BaAgP [P63/mmc] | a learned potential, at 300 K with vibrations, on a structure that the potential relaxed and DFT didn't | mean atomic volume at T = 300 K from a machine-learned force field with lattice vibrations: 25.72 Å³ per atom; vs observed: volume 25.76 Å³/atom (diffraction)
half-Heusler PbPtHf | r²SCAN | q_Bader(Pt): -1.77 e